formula, space group, system, theory, remark, result, measured
TiAg3CsS4, "P-43m, cubic", -, r²SCAN+rVV10, -, volume per atom 27.6 Å3/atom, -
NiCoYP2, "I-4m2, tetragonal", -, DFT-r2SCAN, -, heat of formation -1.03 eV atom⁻¹, -
CuLaOTe, "P4/nmm, tetragonal", -, "r²SCAN, of the electrons alone, at long wavelengths", -, refr. index 2.830; optical birefringence 0.209, -
Ge2ICl3, "Cm, monoclinic", -, r²SCAN+rVV10, -, heat of formation -0.75 eV atom⁻¹, -
Sn3O4, C2/c, -, DFT-r2SCAN, -, heat of formation -1.58 eV atom⁻¹, -
L12 MgAg3, Pm-3m, -, DFT-PBE, -, heat of formation -0.17 eV atom⁻¹, -
Ta2SrO6, "P4/mmm, tetragonal", -, DFT-r2SCAN, -, magnetic moment 0.00 μB/atom, -
Zn3Li4Ge, "P-4m2, tetragonal", -, "r²SCAN, from the optical spectrum", -, Drude plasma frequency 5.77 eV, -
Cu2Th3P2O4, R-3m, -, DFT-r2SCAN, -, volume per atom 16.2 Å3/atom, -
Au4Mg3Y, "Im-3m, cubic", -, DFT-PBE, -, heat of formation -0.62 eV atom⁻¹, -
AgBr, "Cmmm, orthorhombic", -, DFT-r2SCAN, without LO-TO splitting, top zone-centre optical mode 119 1/cm, "AgBr (Fm-3m): highest zone-centre phonon = 79 cm⁻¹ (290 K, far-infrared reflection)"
BeCu, "P2_13, cubic", -, PBEsol with the coupling to phonons, -, γ 2.37 mJ/(mol K²), -
Tl5CuMg4, "P4/m, tetragonal", -, DFT-r2SCAN, -, volume per atom 23.7 Å3/atom, -
Bi2Sb2Se3, "R-3m, rhombohedral", "temperature: 300, doping: 20", a relaxation time of 10 fs in r²SCAN with spin-orbit coupling, -, "power factor S²σ at optimal electron doping at room temperature for a relaxation time of 10 fs 22.5 μW/(cm K²); p-type PF_max (300 K, τ = 10 fs) 11.4 μW/(cm K²)", -
CsCdSb, P213, -, DFT-PBE, -, theoretical direct gap E_g^dir 0.73 eV, -
Cd2CaP2, "P-3m1, trigonal", -, DFT-r2SCAN, -, m_h* along the heaviest direction 0.58 m0; splitting between the top two valence bands at the VBM 0.00 eV; minimum CB to CB+1 separation ΔE_min around the CBM 0.09 eV; minimum VB1–VB2 splitting over states near the VBM 0.00 eV; larger of the average electron and hole effective masses 0.48 m0, -
NbInPbS2, "R3m, rhombohedral", -, DFT-r2SCAN, -, ρ_calc 6.90 g/cm^3; signed distance to the hull of all other phases (positive above) 17 meV per atom; energy of cohesion 4.33 eV atom⁻¹; DOS at E_F 0.22 per eV per atom, -
Zn2Cu3Ca, "Cmmm, orthorhombic", -, DFT-PBEsol, -, ρ_calc 6.52 g/cm^3; DOS at E_F 0.45 per eV per atom, -
SnLi2GeO4, "C2, monoclinic", -, DFT-r2SCAN, -, magnetic moment 0.00 μB/atom, -
UCs2O2Br4, "C2/m, monoclinic", -, DFT-r2SCAN, -, volume per atom 33.6 Å3/atom, UCs2O2Br4 (P21/c): volume = 33.64 Å³/atom (diffraction)
BiSc2Sb, "R-3m, rhombohedral", -, DFT-r2SCAN, -, spectral width of the hyperbolic region 0.00 eV; C* (CIE L*C*h) 3; CIELAB L* 73; a* 1; CIE b* -3; lowest principal plasma energy 2.57 eV, -
Zr2LiS4, "Fd-3m, cubic", -, "a learned potential, quasi-harmonic to first order, on a structure that the potential relaxed and DFT didn't", -, axial thermal expansivity (1/c)(dc/dT) at room temperature from an ML potential 7.7 ppm/°C, -
GaCa2Ge3, "P6_3mc, hexagonal", -, DFT-r2SCAN, -, theoretical E_gap 0.00 eV, -
AgNaSe, "P4/nmm, tetragonal", -, "r²SCAN, of the electrons alone, at long wavelengths", -, refr. index 2.631; optical birefringence 0.229, -
CdHf3B4, "R-3m, rhombohedral", -, DFT-r2SCAN, -, magnetic moment 0.00 μB/atom, -
WKO2N, "Pmc2_1, orthorhombic", -, r²SCAN+rVV10, -, ρ_calc 6.91 g/cm^3; signed distance to the hull of all other phases (positive above) 34 meV per atom; energy of cohesion 5.74 eV atom⁻¹, -
cubic GeSe, -, -, r²SCAN+D4, -, heat of formation -0.15 eV atom⁻¹, GeSe (Pnma): formation enthalpy = -50.3 kJ/mol (298.15 K)
MgScGe, "Pnma, orthorhombic", -, DFT-r2SCAN, -, site magnetic moment (max.) 0.21 μ_B; μ_0M_s 0.09 T; magnitude of the spin polarisation of the Fermi-level density of states 11 %; min(E_non-FM) − E_FM 4 meV per magnetic atom, -
SnCa, "Cmcm, orthorhombic", -, r²SCAN+rVV10, -, volume per atom 29.9 Å3/atom, -
orthorhombic Cu2BaS2, -, -, DFT-HSE06, -, theoretical direct gap E_g^dir 2.03 eV, band gap = 2.3 eV (α)
AlZn6Li, "Fm-3m, cubic", -, DFT-PBE, -, volume per atom 15.1 Å3/atom, -
Cu2InGaS4, I-4, -, DFT-r2SCAN, -, theoretical E_gap 0.78 eV, -